Simulation summary

According to PBEsol, O substituting for N (site 1 of 4) in alpha-Si3N4 (space group P31c) (1 in 16) has a cell spin magnetic moment of 1 μ_B and a largest atomic spin magnetic moment of 0.106 μ_B.

According to r²SCAN, a neutral W vacancy in NbW (space group #65) (supercell size: 32 atoms) has a DOS near EF (about ±0.4 eV) of 0.754 states/eV per atom.

At the PBE level, Cd2Zn5STe6 (space group #160) shows a calculated maximum bandgap in the neighbourhood of the Fermi energy of 0.224 eV and a calculated E_gap (HOMO-LUMO) of 0.224 eV.

At the PBE level, fct FePt (+1.6% biaxial strain in the (001) plane) shows a DOS near EF (about ±0.4 eV) of 0.790 states/eV per atom, a spin polarization near the Fermi level of -48.50 % and a largest atomic spin magnetic moment of 2.987 μ_B. In experiments on FePt (P4/mmm), the ordered moment is 2.8 μB (for Fe, by neutron diffraction, on a bulk sample).

According to PET-MAD-S 1.6 (machine-learned potential), a Sn-on-In substitution in 2H delafossite AgInO2 (1-in-8 replacement) has a substitution energy of 0.12 eV.

At the HSE06 level, P substituting for S (site 3 of 3) in Sn2S3Se (space group P3m1) (1 in 12) shows a calculated maximum bandgap in the neighbourhood of the Fermi energy of 0.382 eV, a calculated E_gap (HOMO-LUMO) of 0.030 eV, a cell spin magnetic moment of 1 μ_B and a largest atomic spin magnetic moment of 0.236 μ_B.

At the PBE+D4 level, an InP(110) slab (d_slab = 14.5 Å) shows a calculated Eg of 1.08 eV. In experiments on bulk InP (sphalerite, F-43m), the band gap is 1.35 eV (at Γ).

According to r²SCAN, a Ti2SiGe(010) slab (space group #187) (d_slab = 5.2 Å) (remark: doubtful: it includes the strain energy of another functional's geometry) has a surface energy σ of 1.79 J m⁻².

According to r²SCAN, Ga3As2P (space group #119) has a calculated maximum bandgap in the neighbourhood of the Fermi energy of 1.372 eV and a calculated E_gap (HOMO-LUMO) of 1.372 eV.

At the PBE+D3(BJ) level, a thin film exposing the (001) face of AuO2 (with a thickness of about 7 Å) shows a WF of 6.40 eV.

According to PW91, a neutral O vacancy (site 5 of 5) in Ba2Pd7Hg3O14 (space group #12) (supercell size: 26 atoms) has a DOS near EF (about ±0.4 eV) of 0.245 states/eV per atom.

At the r²SCAN level, an Ag-on-Ir substitution in IrCuAl4 (space group #166) (1-in-4 replacement) shows a DOS near EF (about ±0.4 eV) of 0.356 states/eV per atom.

According to PBEsol+D3, the (10-10) surface of 4H-ZnS (space group P63mc) (6.7 Å film) has an ionization energy of 6.07 eV. Measurements on ZnS (phase not stated) find an ionisation energy of 7.6 eV.

At the SevenNet-l3i5 (machine-learned potential) level, a NaCoOTe(11-20) slab (space group #160) (d_slab = 6.5 Å) (remark: doubtful: the cells may differ in a second way, such as a distortion that only some of them made, so their differences needn't come from the stated change) shows a surface energy σ of -0.07 J m⁻².

According to PBEsol, a FeCo2(0001) slab (space group #164) (d_slab = 18.5 Å) has a WF of 5.10 eV.

At the AM05 level, a Zn-on-Co substitution (next to 4 Co, 4 Ni and 4 Pt) in Co3Pt2Ni3 (space group #99) (dopant: Zn, 8.33%) shows a DOS near EF (about ±0.4 eV) of 1.248 states/eV per atom, a spin polarization near the Fermi level of -52.88 %, a cell spin magnetic moment of 29.87 μ_B and a largest atomic spin magnetic moment of 1.812 μ_B.

At the PBEsol level, rhombohedral LaOF shows a formation energy from the elements of -3.90 eV/atom. In the lab, LaOF (R-3m) shows a formation enthalpy of -1211 kJ/mol (powder, 298 K, oxide melt drop solution calorimetry).

According to PBE, NaLiBa6N2 (space group P-6m2) has a DOS near EF (about ±0.4 eV) of 0.785 states/eV per atom.

At the SevenNet-0 (machine-learned potential) level, a Si-II(001) slab (d_slab = 16.5 Å) shows a surface energy σ of 0.63 J m⁻². Measurements on Si (Fd-3m) find a surface energy of 1.23 J/m² ({111} implied).

At the PBEsol level, a Pb3CdS4(11-20) slab (space group #166) (d_slab = 4.1 Å) shows an average nearest-neighbor distance ⟨dNN⟩ of 2.626 Å, a slab thickness d between the centres of the outermost atoms of 2.173 Å and a smallest interatomic separation of 2.563 Å.

According to LDA, the (001) surface of B20 CoSi (space group P213) (6.6 Å film) has a WF of 4.78 eV. When CoSi (P213) is measured, the work function is 4.87 eV (polycrystal).

According to HSE06@PBE, a Te-on-Cl substitution (next to 4 Br, 2 Cl, 4 Cs and 4 Rb) in Cs2Rb2Cl3Br (space group #25) (+0.8% equibiaxial strain parallel to (100), a {110} plane of the underlying tetragonal lattice, Te doping level 8.33%) has a calculated maximum bandgap in the neighbourhood of the Fermi energy of 2.880 eV, a calculated E_gap (HOMO-LUMO) of 1.079 eV, a cell spin magnetic moment of 1 μ_B and a largest atomic spin magnetic moment of 0.332 μ_B.

According to PBEsol, a neutral H interstitial in α-cristobalite SiO2 (space group P41212) (24-atom cell) has a cell spin magnetic moment of 1 μ_B and a largest atomic spin magnetic moment of 0.365 μ_B.

At the LDA level, a two-dimensional crystal of In3GaSe3S (space group #6) (number of layers: 2) shows an EA of 4.74 eV.

At the PBEsol level, a thin film exposing the (010) face of CoFe (t_film ≈ 10 Å, surface ∥ parent {110}_cubic, outermost Fe → Ru) shows a WF of 5.15 eV.

At the PBEsol level, tetragonal Pt3Al (space group #127) shows a length of lattice vector a of 5.452 Å and a unit-cell edge length c of 7.832 Å. Experimentally, Pt3Al (P4/mbm) has a = 5.465, c = 7.804 Å (GaPt3 type, powder XRD with LaB6 standard).

At the r²SCAN level, a Nb-on-Ta substitution in trirutile MgTa2O6 (1-in-8 replacement) (remark: doubtful: it includes the strain energy of another functional's geometry) shows a substitution energy of 1.39 eV.

According to LDA, a two-dimensional crystal of Sn3PbS2Se2 (remark: doubtful) has an ionization energy of 4.72 eV.

According to PBE, a ScInO3(0001) slab (space group #148) (d_slab = 14.5 Å) has an ionization energy of 6.08 eV.

At the PBE level, a (11-20) film of Ni (about 8 Å thick, with Co for the outermost Ni) shows a DOS near EF (about ±0.2 eV) of 1.642 states/eV per atom, a spin polarization near the Fermi level of -77.63 % and a largest atomic spin magnetic moment of 1.897 μ_B.

According to HSE06, Mg2CdZnO4 (space group #8) has a calculated smallest direct gap of 2.676 eV.

According to MACE-MPA-0 (machine-learned potential), CaYAgGe (space group #12) has a softest optical mode frequency at q = 0 (negative if unstable) of 69.39 1/cm.